At the SCAN level, CsCl-type InRh shows an enthalpy of formation of -0.50 eV atom⁻¹.
At the PBEsol level, GaInAsP (Cm) shows a mean atomic volume of 24.0 A^3/atom.
At the PBE level, Cu7InO4 (C2/m) shows a ρ_calc of 5.809 g/cm3, an average nearest-neighbor distance ⟨dNN⟩ of 1.917 Å and a length of lattice vector c of 9.224 Å.
At the PW91 level, Zr4CN3 (R-3m) (biaxially strained by -2.4% in the (0001) plane) shows a mean density of states in a window of roughly ±0.2 eV centred on EF of 0.272 states/eV per atom.
According to PBE, W8Ti2ZrHf (P3m1) (biaxially strained by +1.2% in the (0001) plane) has a mean atomic volume of 18.2 A^3/atom.
According to PET-OMat-S (machine-learned potential), AlMoCo2 (Fm-3m) has a Voigt–Reuss–Hill shear modulus of 43.91 GPa, a Hill-averaged Young's modulus of 121.8 GPa, a second-order elastic constant C11 of 189.8 GPa, a second-order elastic constant C12 of 173.0 GPa, a second-order elastic constant C44 of 109.3 GPa and a Poisson's ratio (Hill) of 0.386.
At the PBEsol level, Ba2ZrTiO6 (P4/mmm) shows a lattice parameter a of 4.106 Å, a length of lattice vector c of 8.141 Å, a ρ_calc of 6.169 g/cm3, an average nearest-neighbor distance ⟨dNN⟩ of 2.175 Å, a shortest Ti nearest-neighbour distance of 1.940 Å and a longest Ti bond length in the first coordination shell of 2.053 Å.
At the rev-vdW-DF2 level, MoNbSe4 (Cm) (-1.5% uniaxial deformation along [100]) shows a theoretical energy band gap of 0.00 eV.
According to PET-OMAD-S (machine-learned potential), B1 zinc(II) oxide has a mean atomic volume of 9.7 A^3/atom. Measurements on ZnO (P63mc) find a volume of 11.80 Å³/atom (diffraction).
At the PBEsol level, AlGaIn2O6 (Cm) (biaxially strained by +4.5% in the (001) plane) shows a longest In bond length in the first coordination shell of 2.271 Å and a (001) out-of-plane strain of -3.411 %.
At the MACE-MPA-0 (machine-learned potential) level, cubic perovskite BZO (biaxially strained by -1% in the (111) plane) shows a mean atomic volume of 15.2 A^3/atom. Experimentally, unstrained BaZrO3 (Pm-3m) has a volume of 14.73 Å³/atom (diffraction).
At the PBEsol level, monoclinic wolframite scandium niobate ((001) in-plane biaxial strain of +2%, no out-of-plane cell relaxation) (remark: doubtful) shows a directionally averaged hole effective mass (harmonic mean) of 2.414 m₀.
According to PBE, CsCl-type rubidium chloride (biaxially strained by +2% in the (111) plane) has a strain energy per atom of 1.462 meV/atom and a mean biaxial stress (tension positive) of 0.427 GPa.
At the PET-OMAD-S (machine-learned potential) level, GeTeSe4 (Cmmm) (P = 1.5 GPa) (remark: doubtful: it relaxed to a cell whose proportions differ from the given one's by over 8%) shows a mean atomic volume of 25.5 A^3/atom.
At the LDA level, Pd3Co3FeMn (Pmmm) (strained +1.5% in shear between [100] and [001]) shows a magnetization M of 1.27 μ_B/atom.
According to Stillinger-Weber (force field), HgZn3S3Se (P3m1) has a mean atomic volume of 21.7 A^3/atom.
According to WC, VNbN2 (P3m1) (at 6 GPa) has a mean density of states in a window of roughly ±0.2 eV centred on EF of 0.527 states/eV per atom and an average electron speed at the Fermi level of 2.707 10⁵ m/s.
At the MACE-MPA-0 (machine-learned potential) level, Pt3PdGe2Si2 (Pm) shows an enthalpy of formation of -0.57 eV atom⁻¹.
According to r²SCAN+rVV10, Zr3HfO8 (P-4m2) has an electron effective mass of 0.89 m₀.
At the PBEsol level, CuFeLi2O4 (I-4m2) shows an enthalpy of formation of -1.42 eV atom⁻¹.
At the MACE-MPA-0 (machine-learned potential) level, SrPbTiSnO6 (Pmmm) (remark: without LO-TO splitting) shows a highest-frequency Γ mode without LO–TO splitting of 737 cm⁻¹.
According to LDA, Ge9Si (R3m) (-1% uniaxial deformation along [11-20]) has a mean atomic volume of 21.8 A^3/atom.
According to GW (G0W0@PBE), SnHf2SiO8 (I-4m2) (biaxially strained by +3% in the (001) plane) has a theoretical energy band gap of 5.00 eV.
At the MACE-MPA-0+D3(BJ) (machine-learned potential) level, Al3GaY2N6 (Cm) shows a bulk modulus of 151 GPa.
At the rev-vdW-DF2 level, Mo4Te7S (Cm) (+3% biaxial strain in the (001) plane) (remark: doubtful) shows a strain energy per atom of 10.68 meV/atom.
At the PBE level, FeLuTe3 (Pm-3m) shows a ρ_calc of 7.474 g/cm3, an average nearest-neighbor distance ⟨dNN⟩ of 2.787 Å, a lattice parameter a of 5.147 Å and an average distance from the Lu site to its 12 nearest neighbors of 3.639 Å.
According to HSE06@PBE, NbLi2AsO6 (R3) has a theoretical Eg (direct) of 4.931 eV.
According to PET-OMat-S (machine-learned potential), TiHfSi2 (P2_1/m) (+2% uniaxial deformation along [010]) has a strain energy per atom of 3.517 meV/atom and an axial stress under uniaxial loading (tensile positive) of 3.348 GPa.
According to HSE06, a sheet of W3S5Te (remark: doubtful) has an IP of 5.46 eV.
According to PBE, Sn2TiBa3O9 (P-3m1) (remark: doubtful) has a directionally averaged hole effective mass (harmonic mean) of 1.045 m₀.
At the PBE+D3(BJ) level, RbOH (P21/m) (remark: doubtful) shows a lowest zone-centre optic mode frequency (negative when imaginary) of -286.8 cm⁻¹.
According to RPBE, antifluorite lithium telluride (P = 0.5 GPa) has a mean atomic volume of 23.5 A^3/atom. Experimentally, Li2Te (Fm-3m) at ambient pressure has a volume of 22.93 Å³/atom (diffraction).